CaPd in Pm-3m (on the lattice of CaHg) was studied in PBEsol, where its density of states within about 0.2 eV of the Fermi level equals 0.419 states/eV per atom.
Within r2SCAN+D3(BJ), ZnSiN₂ in P6̄m2 (at 3 gigapascals) is found to have a density of states within about 0.2 eV of the Fermi level of 0.246 states/eV per atom and a mean Fermi velocity of 5.330 10⁵ m/s.
Within PBEsol, half-Heusler NiMnSb in F-43m (at 15 GPa) is found to have a density of states within about 0.2 eV of the Fermi level of 0.290 states/eV per atom, a mean Fermi velocity of 7.118 10⁵ m/s, a spin polarisation near the Fermi level of 49.74 %, a largest spin moment on one atom of 3.487 μB, a Drude plasma energy (mean over directions) of 5.606 eV and a resistivity times mean free path, ρλ (mean over directions) of 13.65 10⁻¹⁶ Ω m². Measurements on NiMnSb (F-43m) find a plasma energy of 4.46 eV (film, 300 K, IR reflectance). Measurements on NiMnSb (F-43m) at ambient pressure find an ordered moment of 3.85 μB (for Mn, XMCD sum rules).
Within PBEsol, VW₂N₃ in Amm2 (shear strain of +2.25% between the [010] and [100] directions) is found to have a density of states within about 0.2 eV of the Fermi level of 0.498 states/eV per atom.
AgNiAl₂ in R3m was studied in r2SCAN, where its density of states within about 0.2 eV of the Fermi level equals 0.448 states/eV per atom and its mean Fermi velocity equals 5.625 10⁵ m/s.
Within r2SCAN, LaRu₂P₂ in I4/mmm (under biaxial strain of +2.4% in the (110) plane) is found to have a density of states within about 0.2 eV of the Fermi level of 0.548 states/eV per atom, an energy relative to the unstrained cell of 16.81 meV/atom and a mean in-plane stress, positive in tension of 6.090 GPa.
Within PBEsol, CuGaSe₂ in Pmn2₁ (under biaxial strain of -1% in the (100) plane) is found to have a density of states within about 0.2 eV of the Fermi level of 0.043 states/eV per atom, an energy relative to the unstrained cell of 1.455 meV/atom and a mean in-plane stress, positive in tension of -1.063 GPa.
Within GFN1-xTB (tight binding), SiGe₇ in Cm is found to have a density of states within about 0.2 eV of the Fermi level of 0.040 states/eV per atom.
Within PBE, MnCoB2 in Pmn21 (+0.8% uniaxial strain along [100]) is found to have a density of states within about 0.2 eV of the Fermi level of 0.502 states/eV per atom, a spin polarisation near the Fermi level of -47.96 %, a largest spin moment on one atom of 1.772 μB, an energy relative to the unstrained cell of 0.540 meV/atom and a uniaxial stress, positive in tension of 2.773 GPa.
Within PBEsol, Zr3Cu4Ga2 in P-62m is found to have a density of states within about 0.2 eV of the Fermi level of 0.555 states/eV per atom.
Mn₂SbPSe₆ in R3 was studied in LDA, where its density of states within about 0.2 eV of the Fermi level equals 0.511 states/eV per atom, its spin polarisation near the Fermi level equals 36.92 % and its largest spin moment on one atom equals 3.732 μB.
FeCoPt in I4mm (using the FeCoNi cell parameters) was studied in WC, where its density of states within about 0.2 eV of the Fermi level equals 1.533 states/eV per atom, its mean Fermi velocity equals 2.875 10⁵ m/s, its spin polarisation near the Fermi level equals 33.12 % and its largest spin moment on one atom equals 1.565 μB.
Within r2SCAN, HfFe₅Sn₂Ge₂ in Cm is found to have a density of states within about 0.2 eV of the Fermi level of 0.530 states/eV per atom, a spin polarisation near the Fermi level of -26.69 % and a largest spin moment on one atom of 2.783 μB.
PtNi₃Ge₂Si₂ in P4mm (biaxially strained by -3% in the (001) plane, cell otherwise fixed) was studied in rVV10, where its density of states within about 0.2 eV of the Fermi level equals 0.315 states/eV per atom.
Hf₂Ti₂NbN₅ in Cm was studied in PBE, where its density of states within about 0.2 eV of the Fermi level equals 0.313 states/eV per atom.
Within PBE, TaSnS₄ in P2/m is found to have a density of states within about 0.2 eV of the Fermi level of 0.407 states/eV per atom.